Simulation summary

Calculations on Sr3Ga2S6 (strontium gallium sulfide) [I4/mmm] with TM yield a calculated bandgap energy of 0.00 eV.

Calculations on PbSrPBr [R3m] (lattice parameters set to BaSrPBr values) with DSH yield a calculated bandgap energy of 1.97 eV.

With HSE06, we obtain for Ga8PAs4Sb3 [R3m] a calculated bandgap energy of 0.16 eV.

With r²SCAN, we obtain for TaW3Se8 [P-6m2] (+1.6% biaxial strain in the (0001) plane) a calculated bandgap energy of 0.00 eV.

With PBEsol+D3, we obtain for La2Li3AlGa4 intermetallic [P-4m2] a calculated bandgap energy of 0.00 eV.

With TPSSh, we obtain for magnesium scandium selenide (MgSc2Se4) [P-42m] a calculated bandgap energy of 2.95 eV. In the lab, MgSc2Se4 (Fd-3m) shows a band gap of 2.3 eV (powder, optical absorption).

With HSEsol, we obtain for MoIrNi intermetallic [P2_1/m] ((001) plane strained biaxially by -1%) a calculated bandgap energy of 0.00 eV.

Calculations on CsCl-type cobalt monosilicide [Pm-3m] (uniaxial strain ∥ [001]: +1.6%, transverse dimensions constant) with PBEsol+DMFT yield a calculated bandgap energy of 0.00 eV.